First-principles data

According to PBE, InGaAsSb (Pmm2, no. 25) has a bulk modulus B of 46 GPa.

At the revTPSS level, Hf2CN (P4/mmm, no. 123) (biaxial ε∥ = -0.8%, (001) plane) shows a density of electronic states g(E) within roughly 0.2 eV on either side of the Fermi level of 0.214 states/eV per atom, an avg. Fermi velocity vF of 9.164 10⁵ m/s, an E_strain of 3.315 meV atom⁻¹ and an avg. in-plane stress (+ = tension) of -5.541 GPa.

At the r2SCAN level, HfVO4 (P2_12_12, no. 18) shows a mass per unit volume of 7.412 g/cm3, a mean nearest-neighbour (NN) spacing of 1.923 Å, an a-axis length of 4.660 Å, a unit cell dimension b of 5.063 Å, a lattice parameter c of 5.572 Å and a mean V-site bond distance (CN = 6) of 1.958 Å.

At the MACE-MPA-0 (machine-learned potential) level, PbSi2N4 (Pm, no. 6) (remark: without LO-TO splitting) shows a highest-frequency Γ mode without LO–TO splitting of 849 1/cm.

According to MACE-MPA-0 (machine-learned potential), NbMoPt4Si6 (Pm, no. 6) has a bulk modulus B of 184 GPa.

According to LAK, WVO4 (Cmmm) (remark: doubtful: it includes the strain energy of another functional's geometry) has a formation enthalpy of -2.50 eV per atom.

According to LDA, WS2 (P63/mmc) (+1% uniaxial strain along [11-20]) has an atomic volume of 17.1 A^3/atom. In experiments on unstrained WS2 (P63/mmc), the volume is 17.68 Å³/atom (diffraction).

At the PBE level, a two-dimensional structure of GeGaSbTe4 shows a density of electronic states g(E) within roughly 0.2 eV on either side of the Fermi level of 0.392 states/eV per atom.

According to LDA, a sheet of CdTeMoO6 (-1.5% uniaxial strain in its plane, at right angles to a shortest lattice vector) has a conduction band minimum below the vacuum level of 5.15 eV.

According to PBE, Ge3SSeTe (Cm, no. 8) (+4.5% shear, axes [010] and [001]) (remark: doubtful) has an electron effective mass of 0.20 m₀.

At the SCAN level, TiSiC2 (P63mc) (+0.8% biaxial strain in the (11-20) plane) shows an electron effective mass of 0.69 m₀.

At the PBE+D3 level, BP2N (Pmm2, no. 25) shows a density of electronic states g(E) within roughly 0.2 eV on either side of the Fermi level of 0.202 states/eV per atom and an avg. Fermi velocity vF of 6.259 10⁵ m/s.